Simulation summary

* LaZrTe₃ (C2/m), (100) surface plane, 12.6 Å slab: r2SCAN+SOC density of states within about 0.2 eV of the Fermi level 0.648 states/eV per atom
* BaAs₃ (P2₁/c), (010) surface plane, 11.7 Å slab: rev-vdW-DF2 work function 4.00 eV
* Ga₄Al₄P₅As₃ (Pmm2), Asᵢ⁰, 32-atom simulation cell: r2SCAN meta-GGA (remark: doubtful: the cell, or its vacuum, may be too small for this result) largest shift of a host atom 1.303 Å
* Cr₅MnRh₆ (Cmmm), (010) surface plane, 16.9 Å slab: r2SCAN meta-GGA (remark: not the ground state) density of states within about 0.2 eV of the Fermi level 1.041 states/eV per atom, spin polarisation near the Fermi level 28.97 %, largest spin moment on one atom 3.679 μB
* Pd₅HgAs (P4/mmm), Hg_Pd⁰ (11-fold site), relative to the pure elements, supercell of 28 atoms: r2SCAN meta-GGA formation energy 0.82 eV
* Hg7Se2Te5 (P1), S substituting for Te (site 2 of 5), 1 in 10: HSEsol+SOC theoretical gap between filled and empty levels 0.073 eV
* Ta₂CrSe₆ (C2/m), two-dimensional structure, 2-layer: MGGAC magnetic moment 0.28 μB/atom
* LiPdH (P4/mmm), v_H⁰, relative to the pure elements, supercell of 48 atoms: DFT (PBEsol) formation energy 0.43 eV
* Heusler HfPd₂Sn: DFT (PBEsol) density of states within about 0.2 eV of the Fermi level 0.402 states/eV per atom, mean Fermi velocity 5.278 10⁵ m/s, elastic constant C11 162.4 GPa, elastic constant C12 169.5 GPa, elastic constant C44 71.27 GPa
* RhPdZnAl (P4mm), (110) surface plane, 10.7 Å slab: HSE12s theoretical band gap 0.00 eV
* Cu3Sn (P63/mmc), Au substituting for Sn, 25% Au: DFT-LDA density of states within about 0.4 eV of the Fermi level 0.291 states/eV per atom
* Ruddlesden–Popper Sr₄Ti₃O₁₀, Ga_Ti (site 2 of 2), Ga doping level: 16.7%: PBEsol0 (remark: doubtful: the cells may be in different spin or electronic states, so their differences needn't come from the stated change) theoretical widest gap near the Fermi level 3.101 eV [expt.: Sr4Ti3O10 (I4/mmm): band gap 3.39 eV (film, 49.3 nm, in the basal plane, ellipsometry and reflectivity)]
* CoAuSn₆ (R3̄), Pd_Au, 1/4 substitution: HSE06 hybrid DFT density of states within about 0.4 eV of the Fermi level 0.385 states/eV per atom
* CrIr₅ (Cmmm), (010) surface plane, 5.7 Å slab: HSE12 theoretical band gap 0.00 eV
* W₂B (I4/mcm), (101) surface plane, 9.0 Å slab: AM05 (remark: doubtful: it includes the strain energy of another functional's geometry) surface energy 3.87 J/m2
* NaCuF₃ (Pnma), (100) surface plane, 11.1 Å slab: PET-OMat-S (machine-learned potential) surface energy 0.29 J/m2